PBEsol run on Li₈Al in I4/mmm, No. 139, on the lattice of Ag8Al (remark: without LO-TO splitting) finished: top zone-centre optical mode = 383 cm-1
v2-sregTM run on Fe₂Pd₄CuPt in Cmmm, No. 65, at 16 GPa finished: DOS within ~0.2 eV of EF = 0.581 states/eV per atom, spin polarization near EF = -37.47 %, largest local spin magnetic moment μ_spin = 3.204 μB
HSE06 run on Pb₇Sn₃ in C2/m, No. 12, -1% biaxial strain in the (001) plane finished: calculated bandgap = 0.0 eV
PBEsol run on Ga₄AlSb₅ in Imm2, No. 44 finished: formation energy = -0.1 eV per atom
GAM run on VCrB₂ in Amm2, No. 38, at 2.5 GPa finished: V/N = 8 Å³/atom
r²SCAN run on P2O5 in Fdd2 finished: V/N = 13 Å³/atom; vs measured: volume = 12.45 Å³/atom (diffraction)
LDA run on SnCl₂ in C2/m, No. 12, -1.2% biaxial strain in the (100) plane finished: lowest zone-center optical phonon frequency (negative if imaginary) = 38.35 cm-1
PBEsol run on RhZnCu₄ in F-43m, No. 216 finished: room-temperature resistivity = 14 μΩ cm
PBEsol run on K₃ClBr₂ in P-3m1, No. 164 (remark: without LO-TO splitting) finished: top zone-centre optical mode = 165 cm-1
PBEsol run on Y2ScInN4 in Cmmm, +2.4% biaxial strain in the (001) plane finished: calculated minimum direct band gap = 0.613 eV
PBEsol run on KSrAs in F-43m, No. 216 finished: V/N = 35 Å³/atom
DD-PBE0 run on BeCd₃SeTe₃ in Cm, No. 8, on the lattice of BeZn3SeTe3 finished: calculated bandgap = 1.9 eV
WC run on YCo₂Ag in P4/mmm, No. 123 finished: calculated bandgap = 0.0 eV
HSE06 run on ZrTe in P-6m2, No. 187 finished: lowest zone-center optical phonon frequency (negative if imaginary) = 208.3 cm-1
mBEEF run on Lu₃As₂S in P-3m1, No. 164 finished: formation energy = -1.7 eV per atom
r2SCAN+D3(BJ)+SOC run on BaSrMg₄ in Imm2, No. 44 finished: V/N = 34 Å³/atom